Simulation summary

Q: What does HSE06 give for tetragonal Zn<sub>4</sub>Nb<sub>3</sub>Hf in No. 139?
A: The elastic constant C33 is 188.3 GPa, the elastic constant C44 is 121.0 GPa, the Poisson's ratio (Hill average) is 0.285, the longitudinal speed of sound in a polycrystal is 5.069 km/s, the transverse speed of sound in a polycrystal is 2.778 km/s and the elastic Debye temperature is 362.5 K.

Task: estimate the PBEsol result for rhombohedral Au<sub>3</sub>Y<sub>2</sub>Si in No. 166.
Answer: elastic constant C33 181.6 GPa, elastic constant C44 41.41 GPa, Drude plasma energy (mean over directions) 4.221 eV, Drude plasma energy (in the basal plane) 3.768 eV, Drude plasma energy (along c) 5.006 eV and resistivity times mean free path, ρλ (mean over directions) 14.09 10⁻¹⁶ Ω m²

Task: estimate the r²SCAN result for La2AsO2 in I4/mmm.
Answer: elastic constant C33 111.7 GPa, elastic constant C44 15.18 GPa, Poisson's ratio (Hill average) 0.320, longitudinal speed of sound in a polycrystal 4.223 km/s, transverse speed of sound in a polycrystal 2.174 km/s and elastic Debye temperature 260.7 K

Q: What does HSE06 give for Y4CuZn in P4/mmm?
A: The elastic constant C33 is 87.20 GPa, the elastic constant C44 is 37.68 GPa, the Poisson's ratio (Hill average) is 0.226, the longitudinal speed of sound in a polycrystal is 4.440 km/s, the transverse speed of sound in a polycrystal is 2.641 km/s and the elastic Debye temperature is 292.4 K.

Q: What does HSE06 give for MgYAlSi2 in P3m1?
A: The elastic constant C33 is 131.9 GPa, the elastic constant C44 is 57.98 GPa, the Poisson's ratio (Hill average) is 0.213, the longitudinal speed of sound in a polycrystal is 6.845 km/s, the transverse speed of sound in a polycrystal is 4.131 km/s and the elastic Debye temperature is 491.4 K.

Q: What does HISS give for tetragonal WHf<sub>5</sub> in No. 123?
A: The elastic constant C33 is 137.8 GPa, the elastic constant C44 is 68.40 GPa, the Poisson's ratio (Hill average) is 0.311, the longitudinal speed of sound in a polycrystal is 3.681 km/s, the transverse speed of sound in a polycrystal is 1.926 km/s and the elastic Debye temperature is 230.1 K.

Task: estimate the PBEsol result for Sc3AuGa2 in P4/mmm.
Answer: elastic constant C33 118.9 GPa, elastic constant C44 64.01 GPa, Drude plasma energy (mean over directions) 3.276 eV, Drude plasma energy (in the basal plane) 3.536 eV, Drude plasma energy (along c) 2.681 eV and resistivity times mean free path, ρλ (mean over directions) 16.54 10⁻¹⁶ Ω m²

Task: estimate the PBEsol result for trigonal YSr<sub>2</sub>S<sub>3</sub> in No. 164.
Answer: elastic constant C33 113.6 GPa, elastic constant C44 58.18 GPa, Drude plasma energy (mean over directions) 3.305 eV, Drude plasma energy (in the basal plane) 3.873 eV, Drude plasma energy (along c) 1.662 eV and resistivity times mean free path, ρλ (mean over directions) 29.91 10⁻¹⁶ Ω m²

Task: estimate the PBEsol result for 2H-CuYO<sub>2</sub>.
Answer: elastic constant C33 287.1 GPa, elastic constant C44 13.36 GPa and Poisson's ratio (Hill average) 0.374

Q: What does HSE06 give for LaCoNiB2 in I-4m2?
A: The elastic constant C33 is 207.3 GPa, the elastic constant C44 is 78.52 GPa, the Poisson's ratio (Hill average) is 0.233, the longitudinal speed of sound in a polycrystal is 6.156 km/s, the transverse speed of sound in a polycrystal is 3.633 km/s and the elastic Debye temperature is 509.2 K.

Task: estimate the HSE06 result for ZrInZn2 in P4/mmm.
Answer: elastic constant C33 152.6 GPa, elastic constant C44 70.55 GPa, Poisson's ratio (Hill average) 0.228, longitudinal speed of sound in a polycrystal 4.893 km/s, transverse speed of sound in a polycrystal 2.903 km/s and elastic Debye temperature 362.8 K

Task: estimate the HSE06 result for Y4LiZn in P4/mmm.
Answer: elastic constant C33 70.99 GPa, elastic constant C44 36.17 GPa, Poisson's ratio (Hill average) 0.209, longitudinal speed of sound in a polycrystal 4.413 km/s, transverse speed of sound in a polycrystal 2.677 km/s and elastic Debye temperature 291.3 K

Task: estimate the PBEsol result for La2CdO2 in I4/mmm.
Answer: elastic constant C33 61.06 GPa, elastic constant C44 14.95 GPa, Poisson's ratio (Hill average) 0.308, longitudinal speed of sound in a polycrystal 3.733 km/s, transverse speed of sound in a polycrystal 1.968 km/s and elastic Debye temperature 233.3 K

Task: estimate the HSE06 result for tetragonal Pd<sub>2</sub>CaP<sub>2</sub> in No. 123.
Answer: elastic constant C33 231.9 GPa, elastic constant C44 33.10 GPa, Poisson's ratio (Hill average) 0.320, longitudinal speed of sound in a polycrystal 5.278 km/s, transverse speed of sound in a polycrystal 2.717 km/s and elastic Debye temperature 353.6 K
Experimentally, Pd2CaP2 (I4/mmm) has a Debye temperature of 278 K (single crystal, calorimetric, relaxation calorimetry).

Q: What does rVV10 give for trigonal SnHf<sub>2</sub>S<sub>3</sub>Te<sub>3</sub> in No. 156?
A: The elastic constant C33 is 39.22 GPa, the elastic constant C44 is 5.56 GPa and the Poisson's ratio (Hill average) is 0.310.

Q: What does HSE06 give for tetragonal RuNiLaSi<sub>2</sub> in No. 119?
A: The elastic constant C33 is 151.3 GPa, the elastic constant C44 is 109.5 GPa, the Poisson's ratio (Hill average) is 0.218, the longitudinal speed of sound in a polycrystal is 6.001 km/s, the transverse speed of sound in a polycrystal is 3.603 km/s and the elastic Debye temperature is 462.8 K.

Task: estimate the PBEsol result for Hf3CB2 in I4/mmm.
Answer: elastic constant C33 456.7 GPa, elastic constant C44 90.42 GPa, Drude plasma energy (mean over directions) 6.185 eV, Drude plasma energy (in the basal plane) 6.273 eV, Drude plasma energy (along c) 6.005 eV and resistivity times mean free path, ρλ (mean over directions) 8.952 10⁻¹⁶ Ω m²

Task: estimate the PBEsol result for tetragonal GaZrSc<sub>2</sub>C in No. 123.
Answer: elastic constant C33 312.9 GPa, elastic constant C44 80.24 GPa, Drude plasma energy (mean over directions) 3.149 eV, Drude plasma energy (in the basal plane) 2.867 eV, Drude plasma energy (along c) 3.647 eV and resistivity times mean free path, ρλ (mean over directions) 20.57 10⁻¹⁶ Ω m²

Task: estimate the PBEsol result for trigonal Mo<sub>4</sub>RuNb in No. 156.
Answer: elastic constant C33 386.0 GPa, elastic constant C44 123.0 GPa, Drude plasma energy (mean over directions) 4.688 eV, Drude plasma energy (in the basal plane) 4.469 eV, Drude plasma energy (along c) 5.099 eV and resistivity times mean free path, ρλ (mean over directions) 10.12 10⁻¹⁶ Ω m²

Task: estimate the LDA result for tetragonal InAsO<sub>4</sub> in No. 88.
Answer: elastic constant C33 196.2 GPa, elastic constant C44 39.39 GPa, Poisson's ratio (Hill average) 0.356, longitudinal speed of sound in a polycrystal 6.105 km/s, transverse speed of sound in a polycrystal 2.887 km/s and elastic Debye temperature 439.1 K

Task: estimate the vdW-DF2 result for rhombohedral Pt<sub>2</sub>NaS<sub>3</sub> in No. 166.
Answer: elastic constant C33 43.95 GPa, elastic constant C44 6.69 GPa, Poisson's ratio (Hill average) 0.328, longitudinal speed of sound in a polycrystal 3.087 km/s, transverse speed of sound in a polycrystal 1.563 km/s and elastic Debye temperature 185.6 K

Q: What does HSE06 give for hexagonal CuAuBa<sub>2</sub>P<sub>2</sub> in No. 187?
A: The elastic constant C33 is 94.25 GPa, the elastic constant C44 is 34.96 GPa, the Poisson's ratio (Hill average) is 0.246, the longitudinal speed of sound in a polycrystal is 4.092 km/s, the transverse speed of sound in a polycrystal is 2.375 km/s and the elastic Debye temperature is 269.4 K.

Q: What does PBEsol give for BaNiZnAl2 in I4mm?
A: The elastic constant C33 is 67.11 GPa, the elastic constant C44 is 38.09 GPa, the Poisson's ratio (Hill average) is 0.338, the longitudinal speed of sound in a polycrystal is 4.019 km/s, the transverse speed of sound in a polycrystal is 1.989 km/s and the elastic Debye temperature is 244.0 K.

Q: What does GFN1-xTB (tight binding) give for tetragonal ZnCu<sub>2</sub>Br<sub>4</sub> in No. 121?
A: The elastic constant C33 is 29.97 GPa, the elastic constant C44 is 10.91 GPa, the Poisson's ratio (Hill average) is 0.313, the longitudinal speed of sound in a polycrystal is 2.557 km/s, the transverse speed of sound in a polycrystal is 1.335 km/s and the elastic Debye temperature is 147.7 K.

Q: What does PBEsol give for tetragonal ZrHfSi in No. 129?
A: The elastic constant C33 is 308.2 GPa, the elastic constant C44 is 76.82 GPa and the Poisson's ratio (Hill average) is 0.282.

Task: estimate the HSE06 result for tetragonal Rb<sub>4</sub>SSe in No. 123.
Answer: elastic constant C33 28.51 GPa, elastic constant C44 6.43 GPa, Poisson's ratio (Hill average) 0.294, longitudinal speed of sound in a polycrystal 2.921 km/s, transverse speed of sound in a polycrystal 1.577 km/s and elastic Debye temperature 151.4 K

Task: estimate the PBEsol result for Hf3Co2Cu in P4/mmm.
Answer: elastic constant C33 240.5 GPa, elastic constant C44 52.08 GPa, Poisson's ratio (Hill average) 0.359, longitudinal speed of sound in a polycrystal 4.280 km/s, transverse speed of sound in a polycrystal 2.009 km/s and elastic Debye temperature 270.3 K

Q: What does PBEsol give for tetragonal ZnSr<sub>2</sub>Ba<sub>2</sub> in No. 123?
A: The elastic constant C33 is 29.61 GPa, the elastic constant C44 is 6.93 GPa, the Drude plasma energy (mean over directions) is 2.225 eV, the Drude plasma energy (in the basal plane) is 2.198 eV, the Drude plasma energy (along c) is 2.279 eV and the resistivity times mean free path, ρλ (mean over directions) is 29.42 10⁻¹⁶ Ω m².

Task: estimate the HSE06 result for Ba4MgZn in P4/mmm.
Answer: elastic constant C33 20.99 GPa, elastic constant C44 8.56 GPa, Poisson's ratio (Hill average) 0.206, longitudinal speed of sound in a polycrystal 2.624 km/s, transverse speed of sound in a polycrystal 1.597 km/s and elastic Debye temperature 144.8 K

Q: What does HSE06 give for CaIr2SiGe in I4mm?
A: The elastic constant C33 is 215.4 GPa, the elastic constant C44 is 76.63 GPa, the Poisson's ratio (Hill average) is 0.237, the longitudinal speed of sound in a polycrystal is 5.106 km/s, the transverse speed of sound in a polycrystal is 2.998 km/s and the elastic Debye temperature is 383.5 K.

Task: estimate the r²SCAN result for hexagonal SnCo<sub>3</sub>CaGe in No. 187.
Answer: elastic constant C33 267.0 GPa, elastic constant C44 85.43 GPa, Poisson's ratio (Hill average) 0.260, longitudinal speed of sound in a polycrystal 5.515 km/s, transverse speed of sound in a polycrystal 3.140 km/s and elastic Debye temperature 412.4 K

Task: estimate the PBEsol result for rhombohedral WTa<sub>2</sub>B<sub>6</sub> in No. 166.
Answer: elastic constant C33 415.8 GPa, elastic constant C44 201.1 GPa, Poisson's ratio (Hill average) 0.258, longitudinal speed of sound in a polycrystal 6.699 km/s, transverse speed of sound in a polycrystal 3.827 km/s and elastic Debye temperature 610.5 K